DFT results

Crystal; Symmetry; System; Functional; Remark; Result; measured
tetragonal perovskite monostrontium ruthenate; I4/mcm; -; DFT (PBEsol); -; "density of states within about 0.2 eV of the Fermi energy 0.523 states/eV per atom; electron spin polarization in an energy window around E_F -23.90 %; maximum spin magnetic moment on a single atom 1.198 μB"; SrRuO3 (Pnma): ordered moment 1.4 μB (for Ru, at a low temperature, by neutron diffraction, on a powder)
TiWAl2; Pmmm; +4.5% shear strain between [001] and [010]; r2SCAN meta-GGA; -; "density of states within about 0.2 eV of the Fermi energy 0.464 states/eV per atom; average Fermi velocity 4.526 10⁵ m/s; total energy per atom referenced to zero strain 12.14 meV atom⁻¹; shearing stress (τ) 5.560 GPa"; -
PdAg2Cu3Sn2; Pm; shear strain of +3% between the [010] and [001] directions; LDA (VWN); -; density of states within about 0.2 eV of the Fermi energy 0.302 states/eV per atom; -
antimony arsenide; R3m; shear strain of +3% between the [11-20] and [0001] directions; DFT-LDA; -; "density of states within about 0.2 eV of the Fermi energy 0.076 states/eV per atom; total energy per atom referenced to zero strain 3.386 meV atom⁻¹; shearing stress (τ) 1.410 GPa"; -
BaFe2PAs; I4mm; +3.6% uniaxial strain along [110], other dimensions held; LAK; -; density of states within about 0.2 eV of the Fermi energy 0.571 states/eV per atom; -
MnCo2Ge; Fm-3m; -; DFT (PBE); -; "density of states within about 0.2 eV of the Fermi energy 0.313 states/eV per atom; average Fermi velocity 5.178 10⁵ m/s; electron spin polarization in an energy window around E_F 96.95 %; maximum spin magnetic moment on a single atom 2.931 μB"; ordered moment 3.25 μB (for Mn, XMCD)
Ni2AuIn3; Cmmm; -; DFT (PBEsol); -; density of states within about 0.2 eV of the Fermi energy 0.505 states/eV per atom; -
In4O4SeTe; C2/m; lattice fixed to that of Bi4O4SeTe; DFT (PBE); -; density of states within about 0.2 eV of the Fermi energy 0.259 states/eV per atom; -
NbSe2; P63/mmc; at 1 GPa; DFT-LDA; -; density of states within about 0.2 eV of the Fermi energy 0.837 states/eV per atom; -
copper(I) gallium oxide; P3m1; -; DFT (PBE); -; "density of states within about 0.2 eV of the Fermi energy 0.410 states/eV per atom; average Fermi velocity 1.450 10⁵ m/s; electron spin polarization in an energy window around E_F -26.36 %; maximum spin magnetic moment on a single atom 0.142 μB"; -
MoAg; Cmmm; -2.4% (010) biaxial strain; DFT (PBEsol); -; "density of states within about 0.2 eV of the Fermi energy 0.710 states/eV per atom; average Fermi velocity 5.712 10⁵ m/s; total energy per atom referenced to zero strain 9.878 meV atom⁻¹; mean in-plane stress σ_∥ (positive = tensile) -4.369 GPa"; -
Pd2IrNiGe2; P-6m2; -; DFT (PBE); -; density of states within about 0.2 eV of the Fermi energy 0.489 states/eV per atom; -
hcp Ni; P63/mmc; -; DFT (PBE); -; "density of states within about 0.2 eV of the Fermi energy 2.061 states/eV per atom; electron spin polarization in an energy window around E_F -83.79 %; maximum spin magnetic moment on a single atom 0.661 μB"; Ni (fcc, Fm-3m): ordered moment 0.6 μB (for Ni, 0 K, neutron diffraction)
CoNiAl2; P21; at 3 GPa; DFT (PBEsol); -; density of states within about 0.2 eV of the Fermi energy 0.756 states/eV per atom; -
CrSe2; P-3m1; -1.5% biaxial strain in the (0001) plane; r2SCAN meta-GGA; -; "density of states within about 0.2 eV of the Fermi energy 0.466 states/eV per atom; average Fermi velocity 4.760 10⁵ m/s; electron spin polarization in an energy window around E_F 56.13 %; maximum spin magnetic moment on a single atom 2.811 μB"; -
Pd3PtGe2Si2; Pm; -; AM05; -; density of states within about 0.2 eV of the Fermi energy 0.290 states/eV per atom; -
W4Mo3; Fmm2; -1% biaxial strain in the (001) plane; DFT (PBEsol); -; "density of states within about 0.2 eV of the Fermi energy 0.539 states/eV per atom; total energy per atom referenced to zero strain 5.270 meV atom⁻¹; mean in-plane stress σ_∥ (positive = tensile) -5.434 GPa"; -
Li3WCl6; Fm-3m; -; DFT (PBE); -; density of states within about 0.2 eV of the Fermi energy 0.898 states/eV per atom; -
wolfram; -; -; DFT (PBE); -; "density of states within about 0.2 eV of the Fermi energy 0.457 states/eV per atom; average Fermi velocity 8.031 10⁵ m/s"; -
Au2AgInSn4; P2/m; lattice fixed to that of Au2CuInSn4; rev-vdW-DF2; -; density of states within about 0.2 eV of the Fermi energy 0.433 states/eV per atom; -
LuAuSn; F-43m; +1.6% uniaxial strain along [001]; PW91; -; density of states within about 0.2 eV of the Fermi energy 0.080 states/eV per atom; -
HfSnTe4; -; sheet; DFT (PBEsol); doubtful; density of states within about 0.2 eV of the Fermi energy 0.301 states/eV per atom; -
cadmium(II) telluride; Fm-3m; lattice fixed to that of MnTe; DFT-LDA; -; "density of states within about 0.2 eV of the Fermi energy 0.382 states/eV per atom; average Fermi velocity 7.543 10⁵ m/s"; -
ruthenium tetraboride; Pnnm; under uniaxial strain of +2.4% in the [100] direction; TPSS; -; density of states within about 0.2 eV of the Fermi energy 0.276 states/eV per atom; -
Si5C3Ge2; R3m; +3.38% shear strain between [0001] and [1-100]; DFT (PBEsol); -; "density of states within about 0.2 eV of the Fermi energy 0.230 states/eV per atom; total energy per atom referenced to zero strain 1.035 meV atom⁻¹; shearing stress (τ) 0.726 GPa"; -
MgTiB4; Pmmm; lattice fixed to that of MgScB4; DFT (PBE); -; density of states within about 0.2 eV of the Fermi energy 0.323 states/eV per atom; -
NbWVS6; -; sheet; r2SCAN meta-GGA; -; density of states within about 0.2 eV of the Fermi energy 0.347 states/eV per atom; -
ZrMoN2; R-3m; -; DFT (PBE); -; "density of states within about 0.2 eV of the Fermi energy 0.560 states/eV per atom; average Fermi velocity 4.664 10⁵ m/s"; -
SrSnNbTiO6; F-43m; -1.5% (001) biaxial strain; DFT (PBE); -; "density of states within about 0.2 eV of the Fermi energy 0.260 states/eV per atom; total energy per atom referenced to zero strain 6.825 meV atom⁻¹; mean in-plane stress σ_∥ (positive = tensile) -5.595 GPa"; -
ordered ZrGeSe0.5S0.5; P4mm; -; DFT (PBE); doubtful; density of states within about 0.2 eV of the Fermi energy 0.144 states/eV per atom; -
HfTiB2; Pmc21; -; DFT-LDA; -; density of states within about 0.2 eV of the Fermi energy 0.515 states/eV per atom; -
MgAlCH; P4/mmm; under uniaxial strain of -1.5% in the [110] direction; DFT (PBEsol); -; "density of states within about 0.2 eV of the Fermi energy 0.113 states/eV per atom; total energy per atom referenced to zero strain 1.107 meV atom⁻¹; applied uniaxial stress (σ > 0 for tension) -2.351 GPa"; -